First-principles data

AlCu3LiO6Sb in P312 by hybrid DFT (HSE06) -> calculated Eg (direct) 2.58 eV, calculated E_gap with SO coupling 2.51 eV
C3Sc4 in I-43d by r²SCAN+rVV10 -> ΔHf -0.7 eV atom⁻¹
palmierite-type strontium orthovanadate by hybrid DFT (HSE06) -> calculated Eg (direct) 5.48 eV, calculated E_gap with SO coupling 5.29 eV; vs expt.: optical gap = 3.85 eV (rhombohedral, fundamental absorption boundary, optical absorption), optical gap = 3.75 eV (powder, diffuse reflectance edge)
O16Sb5Ta3 in P-1 by G0W0@r²SCAN (with r²SCAN's spin-orbit coupling added) -> calculated Eg^dir (G0W0+SOC) 4.02 eV, calculated minimum direct gap minus fundamental gap from G0W0 with spin-orbit coupling 0.00 eV
CaCu9In2 in P4/mbm, (001) surface by DFT (r2SCAN) -> work function φ 3.7 eV
La3CBi in P4/mbm, no spin by r²SCAN+rVV10 -> ΔHf -0.7 eV atom⁻¹
W2Ge3Si in P4mm, dilute P solute by DFT (r2SCAN) -> phosphorus heat of solution -0.28 eV, P solution enthalpy at saturation 0.57 eV, ΔV_rel(P) -2.3 Å³, heat of solution at saturation minus that from the element 0.85 eV
Bi6CuHf6S19Cl5 in P21/m by r²SCAN+rVV10 -> mean atomic volume 24 Å^3/atom
Cl6Nb2Zr in P-1, (010) surface plane by r²SCAN+rVV10 -> ionization energy 4.9 eV
Ga3LiNi8O16 in C2 by DFT (r2SCAN) -> ΔHf -1.4 eV atom⁻¹
O33Sn8W8 in P1 by r²SCAN+U -> B0 78 GPa
Cs3Mo2O24S6Ti in P-1 by r²SCAN+U -> B0 27 GPa